Calculated properties

Formula, Space group, Case, Functional, Remark, Result, measured
tetragonal Cu4TiTe4, I-42m, +1.5% uniaxial strain along [110], DFT-HSE06, -, computed VBM–CBM gap 1.57 eV, -
GaAl6Sb7, R3m, -, DFT-PBEsol, -, bulk elastic modulus 54 GPa, -
TaGeAs, P3212, -, PET-OMat-S (machine-learned potential), -, bulk elastic modulus 145 GPa, -
ReCrB2, Amm2, -, PET-OMat-S (machine-learned potential), -, "Voigt–Reuss–Hill shear modulus 161.1 GPa; Hill-averaged Young's modulus 412.1 GPa; ν (Hill average) 0.279; speed of sound (longitudinal, polycrystalline) 6.732 km/s; speed of sound (shear waves, polycrystal) 3.728 km/s; Debye characteristic temperature from elastic data 587.9 K", -
tetragonal MgHgZn2Se4, I-42m, -, DFT-PBEsol, doubtful, one-third of the trace of the high-frequency dielectric tensor 7.654; mean κ_lat (T = 300 K) 2.823 W/(m K); lattice thermal conductivity perpendicular to the c axis at 300 K 2.983 W/(m K); lattice thermal conductivity parallel to c (300 K) 2.503 W/(m K); average lattice thermal conductivity of the isotopically pure crystal at 300 K 2.865 W/(m K); mean long-wavelength refractive index 2.767, -
tetragonal TiZn3, P4/mmm, -, r²SCAN+SOC, -, V/N 14.5 Å^3/atom, TiZn3 (Pm-3m): volume 15.20 Å³/atom (diffraction)
MoIr4Al5, P4/mmm, -, OFR2, -, V/N 13.6 Å^3/atom, -
monoclinic RbLiMg3O4, Cm, -, DFT-HSE06, -, crystal density 3.337 g/cm³; average distance from each atom to its closest neighbor 2.059 Å; unit-cell edge length a 11.42 Å; length of lattice vector b 3.439 Å; c-axis lattice parameter 8.031 Å; lattice parameter β (conventional cell) 133.6 deg, -